First-principles data

Formula, Space group, Case, Method, Remark, Result, experiment
Li9NO3, "Pm-3m, #221", -, HSEsol, -, calculated smallest direct gap 4.368 eV; median energy of the optical transitions 9.593 eV, -
Rh4Ir2In2BC, I4/mmm, on the lattice of Rh4Ni2In2BC, r2SCAN, -, density of states within about 0.2 eV of the Fermi level 0.462 states/eV per atom, -
Hg6PbZnS8, "Pm, #6", -, TASK, -, mean electron mass 0.22 electron masses, -
Ga2In2SbTe3, "Imm2, #44", -, PBEsol, -, density 6.860 g/cm³; mean distance to the nearest neighbour 2.912 Å; lattice constant a 5.958 Å; lattice constant b 5.981 Å; lattice constant c 11.87 Å; mean distance from the Ga site to its 6 nearest neighbours 2.956 Å, -
wurtzite mercuric selenide, "P6_3mc, #186", -, r2SCAN, -, volume 30 Å³ per atom, HgSe (F-43m): volume 28.07 Å³/atom (diffraction)
Ni4Y2MgSi3, "P-4m2, #115", "biaxial ε∥ = +1%, (110) plane", rMGGAC, -, calculated band gap 0.0 eV, -
CoPdAs, F-43m, -, r2SCAN+rVV10, -, reflectance at 589 nm 43.08 %; refractive index at 589 nm 2.487; extinction coefficient at 589 nm 2.306; refractive index at 193 nm 1.736; extinction coefficient at 193 nm 1.298, -
InBN2, "C2/m, #12", -, LDA, doubtful: it includes the strain energy of another functional's geometry, energy of formation -0.3 eV per atom, -
Cu6NbTi2, "P6/mmm, #191", at a pressure of 4.5 GPa, r2SCAN, -, volume 13 Å³ per atom, -
Mo15Ta, "Pm-3m, #221", "+1.5% biaxial strain in (001), no Poisson relaxation", SevenNet-0 (machine-learned potential), -, "energy relative to the unstrained cell 11.12 meV/atom; mean in-plane stress, positive in tension 7.166 GPa", -
Co2Pd3Fe4, C2/m, -, PBEsol, -, volume 12 Å³ per atom, -
Sr2Mg2ZnHg3Si4, Cm, -, r2SCAN, -, volume 22 Å³ per atom, -